formula & symmetry & system & method & remark & result & observed \\
\hline
Ca3In4Al2 & C2/m & - & PBEsol & - & crystal density 4.765 g/cc; average nearest-neighbor distance 2.902 Å; cell parameter a 11.14 Å; b-axis length 4.820 Å; unit cell dimension c 9.109 Å; lattice angle β of the conventional cell 115.4 ° & - \\
LaOs2Hg2C & P4/mmm & on the lattice of LaOs2Zn2C & PBEsol & - & DOS near E$_F$ (about ±0.2 eV) 0.482 states/eV per atom & - \\
tetragonal CoErC & P4$_2$/mmc & - & PBEsol & - & cell volume per atom 14.3 Å^3/atom & - \\
tetragonal CoCs$_5$SeO$_2$ & P4/mmm & - & LDA+U & - & cell volume per atom 32.8 Å^3/atom & - \\
rhombohedral TiBaP$_2$ & R$\bar{3}$m & - & HSE06 & - & computed band gap E$_g$ 0.00 eV & - \\
trigonal In$_2$CuNi$_2$ & P3m1 & - & MACE-MPA-0 (machine-learned potential) & - & K$_0$ 99 GPa & - \\
orthorhombic Ga$_4$InP$_2$As$_3$ & Imm2 & - & PET-MAD-S 1.6 (machine-learned potential) & - & Θ$_D$ (elastic) 332.1 K & - \\
L11 CuPt & - & - & PBEsol & - & c$_{13}$ 144.5 GPa; c$_{33}$ 362.3 GPa; c$_{44}$ 62.15 GPa; Hill-averaged Poisson ratio 0.328; longitudinal wave velocity of the polycrystalline aggregate 4.676 km/s; transverse sound velocity v$_t$ of the polycrystalline aggregate 2.367 km/s & - \\
hexagonal Pd$_2$IrLa$_3$Mg$_3$ & P$\bar{6}$2m & - & BLYP & - & computed band gap E$_g$ 0.00 eV & - \\
monoclinic C$_6$H$_6$F$_8$O$_6$ & C2/c & - & rVV10 & - & shortest C nearest-neighbour distance 1.258 Å; longest C bond length in the first coordination shell 1.378 Å & - \\
orthorhombic Pb$_2$SnO$_4$ & Pmc2$_1$ & - & PBEsol & - & ΔE$_f$ -1.13 eV atom⁻¹ & - \\
hexagonal Co$_7$Ti & P$\bar{6}$m2 & biaxial ε$_∥$ = -0.75%, (0001) plane & v2-sregTM & doubtful & DOS near E$_F$ (about ±0.2 eV) 1.008 states/eV per atom; spin polarisation in the vicinity of the Fermi level -60.99 %; maximum local spin moment 1.596 Bohr magnetons & - \\
TaNbO5 & Pm & +2.4% biaxial strain in the (001) plane, other dimensions held & PET-OMat-S (machine-learned potential) & - & E$_{strained}$ − E$_{unstrained}$ 24.98 meV atom⁻¹; mean in-plane stress σ$_∥$ (positive = tensile) 11.14 GPa & - \\
tetragonal AlCr$_8$ & I4/mmm & - & PET-OMat-S (machine-learned potential) & without LO-TO splitting & maximum zone-center phonon frequency (no LO-TO splitting) 378 cm-1 & - \\
monoclinic PdNbTaSe$_6$ & Cm & - & rVV10 & - & ΔE$_f$ -0.64 eV atom⁻¹ & - \\
tetragonal CS$_2$ & P4$_2$/mnm & P = 1.5 GPa & mBJ & doubtful & hole conductivity effective mass (directional harmonic mean) 0.956 m₀ & - \\
orthorhombic SnGaIrCa & Cmc2$_1$ & - & r2SCAN & - & longest Ga bond length in the first coordination shell 3.267 Å & - \\
GaAl4P4As & R3m & - & r2SCAN & - & effective mass of electrons 0.33 m₀ & - \\
Fe3Ge & Pm-3m & +1% biaxial strain in the (001) plane & MACE-MPA-0 (machine-learned potential) & - & cell volume per atom 12.3 Å^3/atom & unstrained Fe3Ge (P63/mmc): volume 12.21 Å³/atom (diffraction) \\
orthorhombic C$_8$O$_4$S$_2$ & Pca2$_1$ & - & r2SCAN+D3(BJ) & - & ΔE$_f$ -0.13 eV atom⁻¹ & - \\
tetragonal Pt$_3$RuZr$_2$Si$_4$ & P$\bar{4}$m2 & P = 15 GPa & M06-SX & - & computed band gap E$_g$ 0.00 eV & - \\
Zr3SSe3Te2 & P3m1 & -1.2% biaxial strain in the (0001) plane & HSE06+D3(BJ) & - & DOS near E$_F$ (about ±0.2 eV) 0.136 states/eV per atom & - \\
In3Ga2AlP6 & Pm & - & rSCAN & - & hole conductivity effective mass (directional harmonic mean) 0.254 m₀ & - \\
trigonal ZnCo$_3$Mn$_5$V$_3$ & P3m1 & - & SevenNet-l3i5 (machine-learned potential) & - & lowest ω$_{opt}$(Γ) (< 0 if imaginary) 21.59 cm-1 & - \\